{"formula": "TiMn2", "sg": "P63/mmc", "xc": "r2SCAN", "spin magnetic moment μ_S on the manganese atom [μB]": 2.88}
{"formula": "CaMn2O4", "sg": "Pbcm", "measured": "ordered moment = 3.6 μB (orthorhombic, for Mn, 4.2 K)", "xc": "revTPSS", "spin magnetic moment μ_S on the manganese atom [μB]": 3.07}
{"formula": "chalcopyrite As2GeMn", "xc": "LAK", "spin magnetic moment μ_S on the manganese atom [μB]": 4.23}
{"formula": "MnPd2Sn", "sg": "No. 225", "measured": "ordered moment = 4.2 μB (for Mn)", "xc": "BLYP", "spin magnetic moment μ_S on the manganese atom [μB]": 3.99}
{"formula": "Cu6La4MnS10", "sg": "No. 2", "xc": "B3LYP", "spin magnetic moment μ_S on the manganese atom [μB]": 4.43}
{"formula": "Mn3Ta2O8", "sg": "I41/a", "xc": "r²SCAN0", "spin magnetic moment μ_S on the manganese atom [μB]": 4.33}
{"formula": "C14 ScMn2", "sg": "P63/mmc", "xc": "PBE", "spin magnetic moment μ_S on the manganese atom [μB]": 1.63}
{"formula": "pyrite-type MnSe2", "sg": "Pa-3", "measured": "ordered moment = 5 μB (cubic, for Mn, 4.2 K)", "xc": "r2SCAN", "spin magnetic moment μ_S on the manganese atom [μB]": 4.34}
{"formula": "MnO4Pb2", "sg": "No. 114", "xc": "B3LYP", "spin magnetic moment μ_S on the manganese atom [μB]": 2.57}
{"formula": "mullite-type BiMn2O5", "xc": "vdW-DF2", "spin magnetic moment μ_S on the manganese atom [μB]": 3.04}
{"formula": "scacchite (Cl2Mn)", "sg": "No. 166", "xc": "r²SCAN+rVV10", "spin magnetic moment μ_S on the manganese atom [μB]": 4.43}
{"formula": "hexagonal Mn5Si3", "sg": "P63/mcm", "measured": "ordered moment = 2.3 μB (for Mn, the largest of the sites' moments)", "xc": "AM05", "spin magnetic moment μ_S on the manganese atom [μB]": 1.07}
{"formula": "Heusler Mn2VGa", "sg": "Fm-3m", "measured": "ordered moment = 1.28 μB (for Mn, with roughly 8% anti-site disorder, at 6 K, by neutron diffraction), ordered moment = 0.71 μB (for V, 295 K, neutron diffraction at room temperature)", "xc": "BLYP", "spin magnetic moment μ_S on the manganese atom [μB]": 1.42, "spin magnetic moment μ_S on the vanadium atom [μB]": 0.81}
{"formula": "BaMn2P2", "sg": "No. 139", "measured": "ordered moment = 4.2 μB (for Mn, give or take 0.1, at a low temperature)", "xc": "revPBE", "spin magnetic moment μ_S on the manganese atom [μB]": 3.13}
{"formula": "rutile F2Mn", "measured": "ordered moment = 5 μB (rutile, for Mn)", "xc": "vdW-DF3-opt2", "spin magnetic moment μ_S on the manganese atom [μB]": 4.13}
{"formula": "L12 IrMn3", "sg": "No. 221", "measured": "ordered moment = 2.6 μB (L12 (AuCu3 type), for Mn)", "xc": "r2SCAN", "spin magnetic moment μ_S on the manganese atom [μB]": 3.74}